First-principles data

## α-ZnP2, +1.5% [001]/[100] shear strain
r²SCAN results
remark: without LO-TO splitting
top zone-centre optical mode: 481 cm⁻¹

## InZn2AgSe4 (I-42m), biaxially strained by -4.5% in the (001) plane, cell otherwise fixed
r²SCAN results
remark: without LO-TO splitting
top zone-centre optical mode: 252 cm⁻¹

## Ge11C (P3m1)
r²SCAN results
remark: without LO-TO splitting
top zone-centre optical mode: 616 cm⁻¹

## Al4Co (R-3m)
r²SCAN results
remark: without LO-TO splitting
top zone-centre optical mode: 353 cm⁻¹

## Al3P2As (Imm2), at 2 GPa
GGA-PBEsol results
remark: without LO-TO splitting
top zone-centre optical mode: 445 cm⁻¹

## VTi2Si3 (Amm2)
PET-OMat-S (machine-learned potential) results
remark: without LO-TO splitting
top zone-centre optical mode: 392 cm⁻¹

## Ag2BaSiSe4 (I-42m), +1% equibiaxial strain in (001)
HSE results
remark: without LO-TO splitting
top zone-centre optical mode: 415 cm⁻¹

## Mo2HfN2 (Immm)
GGA-PBEsol results
remark: without LO-TO splitting
top zone-centre optical mode: 597 cm⁻¹

## Bi2BaO4 (Cmcm)
HSE results
remark: without LO-TO splitting
top zone-centre optical mode: 524 cm⁻¹

## ZrHfSi2O8 (I-4), -2.4% equibiaxial strain in (001)
GGA-PBEsol results
remark: without LO-TO splitting
top zone-centre optical mode: 919 cm⁻¹
expt.: unstrained ZrHfSi2O8 (alloy, I41/amd): highest zone-centre phonon = 1014 cm⁻¹ (Raman spectroscopy)

## AuCuPd2 (P4/mmm)
PET-OMat-S (machine-learned potential) results
remark: without LO-TO splitting
top zone-centre optical mode: 213 cm⁻¹

## D022 Al3V, +0.5% equibiaxial strain in (110)
HISS results
remark: without LO-TO splitting
top zone-centre optical mode: 413 cm⁻¹

## ordered In0.75Al0.25Bi (Pm)
GGA-PBEsol results
remark: without LO-TO splitting
top zone-centre optical mode: 264 cm⁻¹

## Sn2PdSrSi (I4mm)
HSE results
remark: without LO-TO splitting
top zone-centre optical mode: 322 cm⁻¹

## Al3In3N2As4 (P3m1)
GGA-PBEsol results
remark: without LO-TO splitting
top zone-centre optical mode: 679 cm⁻¹

## In2Te (R-3m), at 2 GPa
GGA-PBEsol results
remark: without LO-TO splitting
top zone-centre optical mode: 137 cm⁻¹